First-principles data

| formula | space group | system | experiment | functional | result |
|---|---|---|---|---|---|
| SiO2 | P6_322 | F_O center (site 2 of 2), substitution level 1/24 | - | PBE | a-axis lattice constant 5.103 Å; c-axis length 8.785 Å; mean distance between the dopant and its 2 nearest neighbours 1.929 Å; atomic volume change ΔΩ/Ω0 1.890 % |
| SiGe | R3m | Al_Si center (next to 1 Ge and 3 Si), +0.5% biaxial strain in the (0001) plane (cubic {111}), 1 in 16 substituted | - | PBEsol | a-axis lattice constant 7.875 Å; c-axis length 9.617 Å; mean distance between the dopant and its 4 nearest neighbours 2.438 Å; atomic volume change ΔΩ/Ω0 0.340 % |
| M'-type YTaO4 | - | - | a = 5.295, b = 5.46, c = 5.108 Å (M' monoclinic, 300 K, P2/a setting, powder XRD, on the paper's own axes); YTaO4 (M' monoclinic, P2/c): density 7.55 g/cm³ (lightly doped phosphor) | PBEsol | a-axis lattice constant 5.105 Å; lattice parameter b 5.422 Å; c-axis length 5.287 Å; density 7.630 g/cm³; average nearest-neighbour interatomic distance 1.978 Å; cell angle beta (conventional cell) 96.73 degrees |
| Ti2NbVN4 | Pmmm | - | - | r2SCAN | a-axis lattice constant 3.001 Å; lattice parameter b 4.269 Å; c-axis length 6.021 Å |
| Sn3S2Se4 | P3m1 | Sb_Sn center (site 3 of 3), substitution level 1/12 | - | PBE+D3(BJ) | a-axis lattice constant 3.780 Å; c-axis length 17.89 Å; mean distance between the dopant and its 6 nearest neighbours 2.751 Å; atomic volume change ΔΩ/Ω0 -0.230 % |
| C40 MoSi2 | - | - | a = 4.596, c = 6.55 Å (β, CrSi2 type) | PBEsol | a-axis lattice constant 4.580 Å; c-axis length 6.574 Å |
| C54-TiSi2 | - | Mo_Ti center, substitution level 1/12 | - | PBEsol | a-axis lattice constant 4.751 Å; lattice parameter b 8.165 Å; c-axis length 8.492 Å; mean distance between the dopant and its 10 nearest neighbours 2.658 Å; atomic volume change ΔΩ/Ω0 -0.466 % |
| Mg3ZnO4 | Pmm2 | F_O center (site 4 of 4), substitution level 1/16 | - | PBEsol | a-axis lattice constant 3.530 Å; lattice parameter b 4.231 Å; c-axis length 6.089 Å; mean distance between the dopant and its 5 nearest neighbours 2.206 Å; atomic volume change ΔΩ/Ω0 2.187 % |
| SrHfBi6 | P4/mmm | - | - | PBEsol | a-axis lattice constant 5.157 Å; c-axis length 8.790 Å; density 10.79 g/cm³; average nearest-neighbour interatomic distance 3.324 Å; average distance from Bi to its 8 nearest neighbors 3.392 Å |
| CuAu-I ordered InGaAs2 | P-4m2 | Ge_Ga center, 25% Ge-doped, under +1.5% (001) epitaxial strain | - | PBE | a-axis lattice constant 4.277 Å; c-axis length 5.962 Å; mean distance between the dopant and its 4 nearest neighbours 2.574 Å; atomic volume change ΔΩ/Ω0 0.976 % |
| Ba3CdF8 | Pm | - | - | PBEsol | a-axis lattice constant 6.622 Å; lattice parameter b 3.980 Å; c-axis length 7.541 Å |
| ZrTiO4 | Pmn21 | - | ZrTiO4 (orthorhombic, Pbcn): density 5.15 g/cm³ (theoretical density from unit cell) | PBEsol | a-axis lattice constant 3.896 Å; lattice parameter b 6.241 Å; c-axis length 9.274 Å; density 2.991 g/cm³; average nearest-neighbour interatomic distance 1.885 Å; closest atom–atom distance 1.792 Å |
| InAlS3 | R3c | Sb_S center, substitution level 1/18 | - | PBE | a-axis lattice constant 6.435 Å; c-axis length 17.60 Å; mean distance between the dopant and its 4 nearest neighbours 2.841 Å; atomic volume change ΔΩ/Ω0 4.349 % |
| AgSbSeTe | P3m1 | under -2% of biaxial strain in the (0001) plane | - | PBE | a-axis lattice constant 4.151 Å; c-axis length 7.093 Å |
| Cu2ZnO4 | Fddd | - | - | PBE | a-axis lattice constant 7.749 Å; lattice parameter b 7.754 Å; c-axis length 10.88 Å |
| Sb2Se3 | Pnma | - | a = 11.68 Å (300 K, on the paper's own axes) | PBE+D3(BJ) | a-axis lattice constant 11.68 Å; lattice parameter b 3.988 Å; c-axis length 11.32 Å |